Calculated properties

LiTaPtZn [F-43m] by hybrid DFT (HSE06) → theoretical Eg 1.5 eV
GdCu2 [Imma, no. 74] by HSEsol → theoretical Eg 0.0 eV
BiInSb2Te6 [C2, no. 5], C2-ordered, unlike-pair fraction 54% by TM → theoretical Eg 0.0 eV
VAu5Ag2 [I4/mmm] by r2SCAN+rVV10 → formation energy per atom -0.1 eV atom⁻¹
K2PdH3Cl [Amm2, no. 38] by DFT (LDA) → volume 17 Å3/atom
MnGeTe3 [R-3, no. 148], FM spin arrangement by rev-vdW-DF2 → volume 27 Å3/atom
Fr2TeCl6 [Fm-3m], +0.8% biaxial strain in the (110) plane by DFT (r2SCAN) → absorption edge at α = 10 μm⁻¹ 3.197 eV, reflectance R at λ = 589 nm 12.82 %, real part of the complex refractive index at 589 nm 2.115, k at 589 nm 0.000, real part of the complex refractive index at 193 nm 0.191, k at 193 nm 0.303
Cd2Zn3STe4 [R3m, no. 160] by DFT-PBEsol → lowest zone-centre optic mode frequency (negative when imaginary) 23.53 cm^-1
AsS [C2/c], at 3 GPa by DFT (LDA) → theoretical Eg 1.2 eV [experiment: AsS (P21/c) at ambient pressure: band gap = 2.4 eV (single crystal, photoconductivity threshold)]
K2MoOCl5 [I4mm], -1% uniaxial strain along [100] by DFT (r2SCAN) → cell parameter along the c axis 9.431 angstrom, density 2.656 g/cm³, mean distance to the closest neighbouring atom 2.477 angstrom, minimum distance from Cl to its nearest neighbors 2.402 angstrom, longest Cl bond length in the first coordination shell 2.522 angstrom, strain averaged over the two transverse directions 0.292 %
BaSc2Te4O12 [P-1], -2.4% uniaxial strain along [100] by DFT (LDA) → theoretical lowest direct band-gap energy E_dir 3.561 eV
HgCl2 (mercury dichloride) [P-3m1, no. 164] by HSE06+D3 (remark: doubtful: two programs disagree under rev-vdW-DF2) → theoretical lowest direct band-gap energy E_dir 3.473 eV, energy per atom referenced to the Pnma structure 57.72 meV/atom [experiment: HgCl2 (Pnma): band gap = 4.4 eV]
Ni2Mn [P-3m1, no. 164] by TM (remark: not the ground state) → density of electronic states g(E) within roughly 0.2 eV on either side of the Fermi level 1.294 states/eV per atom, average band velocity magnitude at EF 2.476 10⁵ m/s, spin polarization near EF -12.00 %, maximum spin magnetic moment on a single atom 3.167 μ_B
Ge5Si4C [Imm2, no. 44], at a pressure of 5 GPa by DFT (r2SCAN) → longest Ge bond length in the first coordination shell 2.365 angstrom, ΔV/V -4.705 %
BaSrSnO4 [Cmc21] by DFT (r2SCAN) → formation energy per atom -2.6 eV atom⁻¹
C24H56BiI9N4 [P-1, no. 2], -1.5% uniaxial strain parallel to [010] by r2SCAN+SOC → orientationally averaged effective hole mass (harmonic average) 3.726 m₀
Au3GaTe4 [I-42m, no. 121] by vdW-DF-cx → theoretical Eg 0.0 eV
Mo2PtS6 [P-3m1, no. 164] by RPA@r2SCAN → formation energy per atom -0.6 eV atom⁻¹
TiAlO3 [R-3, no. 148], biaxially strained by +1.5% in the (0001) plane by MACE-MPA-0 (machine-learned potential) → volume 10 Å3/atom
Cu2HgSnSe2Te2 [P1], P1 order with 50% unlike pairs by PET-OMAD-S (machine-learned potential) → bulk elastic modulus 49 GPa
Pb5GeSe3S3 [P4/mmm, no. 123] by DFT (r2SCAN) (remark: without LO-TO splitting) → highest optical phonon frequency at Γ 194 cm^-1
Pt4Co2PdNi [Amm2, no. 38] by EAM (force field) → lowest zone-centre optic mode frequency (negative when imaginary) 66.31 cm^-1
AuAgGa2 [Cmcm, no. 63], constrained to the AuZnGa2 lattice by DFT-PBEsol → density of electronic states g(E) within roughly 0.2 eV on either side of the Fermi level 0.312 states/eV per atom
Pb2CdS2Se [Imm2, no. 44] by optB86b-vdW → orientationally averaged effective hole mass (harmonic average) 0.235 m₀